DFT results

At the SevenNet-l3i5 (machine-learned potential) level, a neutral vacant Se site in Na2Li2TeSe (space group R3m) (supercell size: 24 atoms, reference: pure elements) shows an energy of formation of 2.94 eV. At the DFT (LDA) level, ordered PbSe0.5Te0.5 (space group P4mm) shows a theoretical energy band gap of 0.46 eV. Measurements on PbSe0.5Te0.5 (alloy, Fm-3m) find a band gap of 0.3 eV (300 K, optical gap). According to PBEsol+D3(BJ), a 2D sheet of SnSSe (space group Cm) (1-layer-thick film) has a cleavage energy of 0.63 J m-2. According to DFT-PBE, a neutral vacant Al site in LiYAlSi2 (space group Imm2) (simulation box of 35 atoms) has a mean outward relaxation of the nearest neighbours around the defect of -0.062 Å and a largest displacement magnitude among host-lattice atoms of 0.087 Å.